hybrid DFT (HSE06) gives LaSb5O12 [R-3m] a calculated least direct gap of 4.95 eV. DFT (r2SCAN) gives CsLuS2 [P63/mmc] a calculated least direct gap of 3.28 eV. In experiments on Ba2InTe5Y (Cmc21), the band gap is 1.36 eV (powder, diffuse reflectance). hybrid DFT (HSE06) predicts that Ba2InTe5Y [Cmc21] has a calculated least direct gap of 1.41 eV. r²SCAN+D4 gives CF3NO3P2 [P1] a calculated least direct gap of 5.40 eV. hybrid DFT (HSE06) predicts that KORb [F-43m] has a calculated least direct gap of 3.49 eV. hybrid DFT (HSE06) predicts that Bi3Br2LiO4 [Amm2] has a calculated least direct gap of 3.99 eV. r²SCAN+U+rVV10 gives I6MoV2 [P-31m] a calculated least direct gap of 2.16 eV. hybrid DFT (HSE06) predicts that ordered Ga0.75Al1.25O3 [R3] has a calculated least direct gap of 6.39 eV. DFT (r2SCAN) predicts that MgVO2 [R-3m] has a calculated least direct gap of 2.31 eV. When ClTl (Pm-3m) is measured, the smallest direct gap is 3.42 eV. hybrid DFT (HSE06) gives rocksalt ClTl a calculated least direct gap of 3.02 eV. Experimentally, Cu2SiS3 (Cc) has a band gap of 2.56 eV (powder) and a density of 3.924 g/cm³ (monoclinic, from X-ray cell). r²SCANh gives monoclinic Cu2SiS3 [Cc] a calculated least direct gap of 2.39 eV, a density of 3.98 g/cm³ and an energy above competing phases of -15 meV/atom. hybrid DFT (HSE06) predicts that Cd2Sb2Sr [P-3m1] has a calculated least direct gap of 0.67 eV. hybrid DFT (HSE06) predicts that CIPS (CuInP2S6) [Cc] has a calculated least direct gap of 2.65 eV. As measured, EuLiPSe4 (Ama2) has a band gap of 2.0 eV. r²SCAN+rVV10 gives EuLiPSe4 [Ama2] a calculated least direct gap of 0.12 eV. hybrid DFT (HSE06) gives BeGa2Se4 [I-4] a calculated least direct gap of 2.87 eV. hybrid DFT (HSE06) predicts that I2O2Sr2Zn [I4/mmm] has a calculated least direct gap of 4.02 eV. hybrid DFT (HSE06) gives CsCu2I3 [Cmcm] a calculated least direct gap of 3.24 eV. DFT (r2SCAN) predicts that Cs2F6Si [P-3m1] has a calculated least direct gap of 8.05 eV. hybrid DFT (HSE06) gives ClHg2O [C2/c] a calculated least direct gap of 2.96 eV. hybrid DFT (HSE06) gives LaO6SrTaZn [F-43m] a calculated least direct gap of 5.27 eV. r²SCAN+rVV10 gives ordered CrSeBr0.5Cl0.5 [Pmm2] a calculated least direct gap of 0.62 eV. r²SCAN+D4 predicts that (C4H8S2)(Br2) [P-1] has a calculated least direct gap of 2.04 eV. r²SCAN+rVV10 gives AuKLu2O4 [P-3m1] a calculated least direct gap of 2.99 eV. DFT (PBE) gives Bi2Ca2Sr [P-3m1] a calculated least direct gap of 0.87 eV. hybrid DFT (HSE06) gives BaCuSTe2Y [Cmcm] a calculated least direct gap of 1.81 eV. hybrid DFT (HSE06) gives FeLa2LiO6 [R-3] a calculated least direct gap of 2.88 eV, a density of 6.49 g/cm³ and an energy above competing phases of 26 meV/atom. HSE06+D3 gives Au2Se4W [I-42m] a calculated least direct gap of 1.61 eV, a density of 8.70 g/cm³ and an energy above competing phases of 217 meV/atom. HSEsol predicts that Ba2HfO6Sn [Fm-3m] has a calculated least direct gap of 6.14 eV, a calculated band gap with spin-orbit coupling of 6.14 eV, a density of 7.97 g/cm³ and an energy above competing phases of -8 meV/atom. hybrid DFT (HSE06) gives KNaO4S [P3m1] a calculated least direct gap of 7.13 eV. hybrid DFT (HSE06) gives AgSeTl [P213] a calculated least direct gap of 1.93 eV. DFT (PBE) gives SrCaPb [Pnma] a calculated least direct gap of 0.29 eV. hybrid DFT (HSE06) predicts that BrF4K [I4/mcm] has a calculated least direct gap of 5.14 eV.